Simulation summary

DD-PBE0 gives Cu₃RbSSe (space group P3m1, no. 156) a calculated smallest direct gap of 3.319 eV.

SCAN predicts that Sc₂CSb (space group P6₃/mmc, no. 194) (remark: doubtful: it includes the strain energy of another functional's geometry) has an energy of formation of -0.89 eV per atom.

DFT-LDA predicts that GaBP₂ (space group P-4m2, no. 115) has a shear modulus (Hill average) of 88.50 GPa, a Young's modulus (Hill average) of 213.8 GPa, an elastic constant C11 of 245.8 GPa, an elastic constant C12 of 35.53 GPa and an elastic constant C13 of 74.90 GPa.

r2SCAN+rVV10 predicts that AlSiSe (space group R-3m, no. 166) has a volume of 23.4 Å³ per atom.

DFT (PBEsol) predicts that intermetallic TaAu₅ (space group P-62m, no. 189) has a density of states within about 0.2 eV of the Fermi level of 0.371 states/eV per atom, a shear modulus (Hill average) of 55.72 GPa, a Young's modulus (Hill average) of 152.8 GPa, an elastic constant C11 of 300.4 GPa, an elastic constant C12 of 167.3 GPa and an elastic constant C13 of 136.9 GPa.

vdW-DF3-opt1 predicts that TiHfNS (space group R3m, no. 160) has a density of states within about 0.2 eV of the Fermi level of 0.621 states/eV per atom and a mean Fermi velocity of 4.060 10⁵ m/s.

PET-OMat-S+D3(BJ) (machine-learned potential) predicts that the cadmium zinc oxide CdZn₃O₄ (space group Pmm2, no. 25) (remark: without LO-TO splitting) has a top optical phonon of 520 cm⁻¹.

hybrid DFT (HSE06) gives IrPS (space group P2₁3, no. 198) (+3.6% [001] uniaxial strain) a calculated smallest direct gap of 3.062 eV, an energy relative to the unstrained cell of 25.65 meV/atom and a uniaxial stress, positive in tension of 14.79 GPa.

DFT (PBEsol) gives TiCdCu₂S₂Te₂ (space group Fmm2, no. 42) (external pressure of 2 GPa) (remark: without LO-TO splitting) a top optical phonon of 409 cm⁻¹.

PET-OMat-S (machine-learned potential) gives MnNi4Ga3 (space group R-3m) an elastic constant C44 of 34.99 GPa, a Poisson's ratio (Hill average) of 0.387, a longitudinal speed of sound in a polycrystal of 4.851 km/s, a transverse speed of sound in a polycrystal of 2.081 km/s and an elastic Debye temperature of 303.4 K.

DFT (PBEsol) predicts that YSbO4 (space group P21/c) has a mean electron mass of 0.42 electron masses.

DFT (r2SCAN) predicts that RbK2LaBr6 (space group R3) (+0.5% biaxial strain in the (0001) plane) has a lattice constant a of 8.258 Å, a lattice constant c of 21.27 Å, a density of 3.100 g/cm³, a mean distance to the nearest neighbour of 3.066 Å, a shortest distance from Rb to its first shell of neighbours of 3.364 Å and a longest distance from Rb to its first shell of neighbours of 3.503 Å.

SCAN gives AuCuBeSiSe₄ (space group I-4, no. 82) an energy of formation of -0.34 eV per atom.

DFT (r2SCAN) gives the ruthenium silver oxide RuAgO₃ (space group Pmmm, no. 47) an energy of formation of -0.78 eV per atom.

r2SCAN+D4 predicts that LaSbO₄ (space group C2/c, no. 15) has a volume of 13.8 Å³ per atom.

MS-B86bl gives the nickel chromium fluoride NiCrF₆ (space group R-3, no. 148) (remark: not the ground state; doubtful: it includes the strain energy of another functional's geometry) an energy of formation of -2.09 eV per atom.

MEAM (force field) predicts that B19 PtTi (shear strain of +2.25% between the [100] and [010] directions) has an energy relative to the unstrained cell of 2.084 meV/atom and a shear stress of 1.873 GPa.

BLYP predicts that intermetallic Mn₂FeSn (space group F-43m, no. 216) has a net moment of 1.99 μB per atom. Measurements on Mn2FeSn (alloy, P63/mmc) find a saturation moment per atom of 1.045 μB (5 K, neutron powder diffraction).

PET-OMAD-S (machine-learned potential) gives BeO (space group P63/m) (remark: without LO-TO splitting) a top optical phonon of 1039 cm⁻¹. Measurements on BeO (bromellite, P63mc) find a highest zone-centre phonon of 1097 cm⁻¹ (Raman).

DFT-LDA predicts that intermetallic Zr₂TiPt (space group P4/mmm, no. 123) has an elastic constant C13 of 120.1 GPa, an elastic constant C33 of 185.7 GPa, an elastic constant C44 of 68.25 GPa, a Poisson's ratio (Hill average) of 0.346, a longitudinal speed of sound in a polycrystal of 4.736 km/s and a transverse speed of sound in a polycrystal of 2.300 km/s.

DFT (r2SCAN) predicts that RbTlS2 (space group P-6m2) has an energy of formation of -0.73 eV per atom.

HSEsol predicts that the iridium aluminum oxide IrAlO₄ (space group Cmmm, no. 65) has a density of states within about 0.2 eV of the Fermi level of 0.272 states/eV per atom.

MACE-MPA-0 (machine-learned potential) predicts that Ti2Pt3Ga (space group P4/mmm) has a lowest optical phonon at the zone centre (negative if imaginary) of 59.39 cm⁻¹.

PET-OMat-S (machine-learned potential) gives intermetallic NbAl₂Mn₃ (space group P4/mmm, no. 123) an elastic constant C44 of 82.37 GPa, a Poisson's ratio (Hill average) of 0.295, a longitudinal speed of sound in a polycrystal of 6.155 km/s, a transverse speed of sound in a polycrystal of 3.317 km/s and an elastic Debye temperature of 463.5 K.

B1WC predicts that Zn₃Be₃S₅Se (space group P3m1, no. 156) (biaxial ε_∥ = +2%, (0001) plane) has a calculated band gap of 3.30 eV.

DFT (r2SCAN) gives the copper nickel antimonide CuNiSb (space group P4/nmm, no. 129) a resistivity times mean free path, ρλ (along c) of 9.806 10⁻¹⁶ Ω m².

PBEsol+SOC gives intermetallic TaW₅ (space group Cmmm, no. 65) a density of states within about 0.2 eV of the Fermi level of 0.378 states/eV per atom.

vdW-DF3-opt2 gives Ba2NiLi (space group R3m) a volume of 34.5 Å³ per atom.

PET-OMAD-S (machine-learned potential) gives the bismuth aluminum telluride BiAlTe₃ (space group P2₁/m, no. 11) a shear modulus (Hill average) of 16.25 GPa, a Young's modulus (Hill average) of 41.75 GPa, a Poisson's ratio (Hill average) of 0.285, a longitudinal speed of sound in a polycrystal of 2.843 km/s, a transverse speed of sound in a polycrystal of 1.559 km/s and an elastic Debye temperature of 165.2 K.

hybrid DFT (HSE06) predicts that Zr2Zn3In (space group Pmm2) has a density of states within about 0.2 eV of the Fermi level of 0.375 states/eV per atom, a shear modulus (Hill average) of 71.64 GPa, a Young's modulus (Hill average) of 175.0 GPa, a Poisson's ratio (Hill average) of 0.221, a longitudinal speed of sound in a polycrystal of 5.205 km/s and a transverse speed of sound in a polycrystal of 3.114 km/s.

MS2 predicts that the sodium tin hydride NaSnH (space group P2₁/m, no. 11) (remark: doubtful: the gap is so narrow that the bands may be crossed or inverted) has a calculated smallest direct gap of 0.062 eV.

hybrid DFT (HSE06) gives the magnesium mercury selenide MgHgSe₂ (space group P-4m2, no. 115) (ε_biax = +3.6% in the (001) plane, all other strains zero) (remark: without LO-TO splitting) a top optical phonon of 245 cm⁻¹.